Simulation summary

compound & space group & system & method & remark & result & measured \\
\hline
C24H16S2 & P21 & - & rVV10 & - & cell length a 10.57 Å; unit-cell parameter b 7.507 Å; c lattice constant 11.49 Å; density ρ 1.460 g/cm3; average nearest-neighbor distance 1.211 Å; angle β between the conventional lattice vectors a and c 113.2 degrees & a = 11.686, b = 7.737, c = 10.674 Å (single crystal, 293 K, single-crystal X-ray diffraction, on the paper's own axes) \\
TiRuFeAl & F-43m, cubic & - & DFT-PBEsol & - & cell length a 5.911 Å; density ρ 7.454 g/cm3; average nearest-neighbor distance 2.560 Å & - \\
FeAl$_5$ & P-62m, hexagonal & ferromagnetic (0001) sheets with alternating magnetization & DFT-PBEsol & - & cell length a 4.712 Å; c lattice constant 4.422 Å; density ρ 3.725 g/cm3; average nearest-neighbor distance 2.638 Å & - \\
Cu$_2$AuSn & P4/mmm, tetragonal & - & DFT-PBEsol & - & cell length a 4.046 Å; c lattice constant 3.764 Å; density ρ 11.93 g/cm3; average nearest-neighbor distance 2.763 Å & - \\
PbO & Pmn2$_1$, orthorhombic & - & r2SCAN+rVV10 & - & cell length a 3.494 Å; unit-cell parameter b 6.045 Å; c lattice constant 3.545 Å; density ρ 9.901 g/cm3; average nearest-neighbor distance 2.225 Å & PbO (phase not stated): density = 9.3 g/cm³ \\
Ti$_3$Pd$_2$PtIn$_3$ & P-62m, hexagonal & under uniaxial strain of +3.6% in the [0001] direction & DFT-r2SCAN & - & cell length a 7.547 Å; c lattice constant 3.249 Å; density ρ 9.283 g/cm3; average nearest-neighbor distance 2.753 Å; minimum first-shell distance around Pd 2.700 Å; longest Pd–neighbour distance in the first coordination sphere 3.249 Å & - \\
Na2ZrSeO6 & R-3 & -2% biaxial strain in the (0001) plane & DFT-HSE06 & - & cell length a 5.264 Å; c lattice constant 13.39 Å; density ρ 4.840 g/cm3; average nearest-neighbor distance 1.909 Å; minimum first-shell distance around Zr 2.051 Å; longest Zr–neighbour distance in the first coordination sphere 2.051 Å & - \\
TiPdNiAl & P-6m2, hexagonal & - & DFT-r2SCAN & - & cell length a 4.093 Å; c lattice constant 7.975 Å; density ρ 6.889 g/cm3; average nearest-neighbor distance 2.511 Å; minimum first-shell distance around Ti 2.647 Å; longest Ti–neighbour distance in the first coordination sphere 2.969 Å & - \\
Zn$_3$Al$_2$S$_5$Se & R3, rhombohedral & - & DFT-HSE06 & - & cell length a 6.677 Å; c lattice constant 18.40 Å; density ρ 3.432 g/cm3; average nearest-neighbor distance 2.302 Å & - \\
Fe$_5$Ir & Amm2, orthorhombic & - & DFT-PBEsol & doubtful & cell length a 3.960 Å; unit-cell parameter b 2.515 Å; c lattice constant 12.98 Å; density ρ 12.11 g/cm3; average nearest-neighbor distance 2.429 Å; minimum first-shell distance around Fe 2.407 Å & - \\
TaMoIr$_2$Co$_4$ & Cmmm, orthorhombic & - & DFT-PBEsol & - & cell length a 7.275 Å; unit-cell parameter b 7.413 Å; c lattice constant 3.700 Å; density ρ 14.93 g/cm3; average nearest-neighbor distance 2.574 Å; minimum first-shell distance around Co 2.558 Å & - \\
MnFe3Pd3Ni & Pmm2 & +1.6% biaxial strain in the (001) plane & DFT-r2SCAN & - & cell length a 2.767 Å; unit-cell parameter b 3.697 Å; c lattice constant 10.71 Å; density ρ 9.099 g/cm3; average nearest-neighbor distance 2.614 Å; minimum first-shell distance around Ni 2.566 Å & - \\
Ge$_4$Sb$_2$S$_7$ & R-3m, rhombohedral & under uniaxial strain of -3% in the [1-100] direction & r2SCAN+rVV10 & - & cell length a 3.755 Å; c lattice constant 65.84 Å; density ρ 4.615 g/cm3; average nearest-neighbor distance 2.633 Å; minimum first-shell distance around Ge 2.634 Å; longest Ge–neighbour distance in the first coordination sphere 2.701 Å & - \\
HfFeBC & P4/nmm, tetragonal & +1.5% isotropic strain within the (001) plane & DFT-PBEsol & not the ground state & cell length a 3.338 Å; c lattice constant 7.555 Å; density ρ 10.14 g/cm3; average nearest-neighbor distance 1.835 Å; minimum first-shell distance around Hf 2.176 Å; longest Hf–neighbour distance in the first coordination sphere 2.369 Å & - \\
Ca2Co2N3 & C2/m & at 15 GPa & DFT-PBEsol & - & cell length a 9.594 Å; unit-cell parameter b 3.158 Å; c lattice constant 5.343 Å; density ρ 5.142 g/cm3; average nearest-neighbor distance 1.952 Å; minimum first-shell distance around Co 1.803 Å & - \\
Pt5SnSb & P4/mmm & - & DFT-r2SCAN & - & cell length a 4.008 Å; c lattice constant 7.684 Å; density ρ 16.36 g/cm3; average nearest-neighbor distance 2.736 Å; minimum first-shell distance around Sn 2.834 Å; longest Sn–neighbour distance in the first coordination sphere 2.858 Å & - \\
Cd$_2$Al$_2$SiGeO$_8$F$_2$ & C2, monoclinic & - & DFT-HSE06 & - & cell length a 6.427 Å; unit-cell parameter b 8.599 Å; c lattice constant 7.043 Å; density ρ 5.157 g/cm3; average nearest-neighbor distance 1.806 Å; angle β between the conventional lattice vectors a and c 115.5 degrees & - \\
SrAu$_2$GeO$_4$ & I222, orthorhombic & under uniaxial strain of -2% in the [010] direction & DFT-HSE06 & - & cell length a 5.728 Å; unit-cell parameter b 6.485 Å; c lattice constant 7.252 Å; density ρ 7.621 g/cm3; average nearest-neighbor distance 1.938 Å; minimum first-shell distance around Au 2.058 Å & - \\
WMo2ReS8 & - & ultrathin sheet, +1% uniaxial strain along a shortest lattice vector & DFT-r2SCAN & - & cell length a 3.274 Å; unit-cell parameter b 11.01 Å; average nearest-neighbor distance 2.393 Å; thickness t measured between outermost atomic centres 3.080 Å; minimum first-shell distance around S 2.377 Å; longest S–neighbour distance in the first coordination sphere 2.421 Å & - \\
C$_6$N$_4$ & P2$_1$/c, monoclinic & under an applied pressure of 6 GPa & HSE06+D3 & - & cell length a 6.418 Å; unit-cell parameter b 5.643 Å; c lattice constant 8.769 Å; density ρ 1.775 g/cm3; average nearest-neighbor distance 1.189 Å; minimum first-shell distance around N 1.149 Å & C6N4 (P21/c): b = 6.214 Å (295 K, diffraction, on the paper's own axes) \\
HfNb$_2$P & Cmcm, orthorhombic & under an applied pressure of 15 GPa & DFT-r2SCAN & - & cell length a 3.418 Å; unit-cell parameter b 9.640 Å; c lattice constant 7.846 Å; density ρ 10.16 g/cm3; average nearest-neighbor distance 2.534 Å; minimum first-shell distance around Hf 2.663 Å & - \\
LaAuGa$_6$ & P4/mmm, tetragonal & +3% isotropic strain within the (001) plane & DFT-r2SCAN & - & cell length a 4.651 Å; c lattice constant 7.542 Å; density ρ 7.675 g/cm3; average nearest-neighbor distance 2.678 Å; minimum first-shell distance around La 3.370 Å; longest La–neighbour distance in the first coordination sphere 3.507 Å & - \\
CuMnO$_2$ & P-1, triclinic & - & DFT-r2SCAN & - & cell length a 2.878 Å; unit-cell parameter b 3.130 Å; c lattice constant 5.886 Å; density ρ 5.446 g/cm3; average nearest-neighbor distance 1.855 Å; minimum first-shell distance around Mn 1.924 Å & a = 2.88 Å (2 K, neutron powder diffraction, on the paper's own axes); CuMnO2 (crednerite, C2/m): density = 5.49 g/cm³ (calculated from cell) \\
CuAl2-type FeGe$_2$ & - & under uniaxial strain of +0.75% in the [001] direction & DFT-r2SCAN & - & cell length a 5.913 Å; c lattice constant 4.946 Å; density ρ 7.725 g/cm3; average nearest-neighbor distance 2.528 Å; minimum first-shell distance around Fe 2.473 Å; longest Fe–neighbour distance in the first coordination sphere 2.556 Å & unstrained FeGe2 (tetragonal, I4/mcm): density = 7.7 g/cm³; unstrained FeGe2 (C16 type, I4/mcm): a = 5.911, c = 5.001 Å \\